DFT results

* monoclinic MoCoSr2O6 in #14: r2SCAN+U E_form -2.50 eV/atom [lab value: MoCoSr2O6 (I4/m): formation enthalpy = -2423 kJ/mol, or -2.511 eV/atom (powder, 298.15 K, drop solution calorimetry)]
* hexagonal ZrSb in #194: r2SCAN+rVV10 E_form -0.80 eV/atom
* LiEuGaF6 in P312: r2SCAN+rVV10 E_form -3.42 eV/atom
* monoclinic Na2TeI6 in #12: r2SCAN+rVV10 E_form -0.73 eV/atom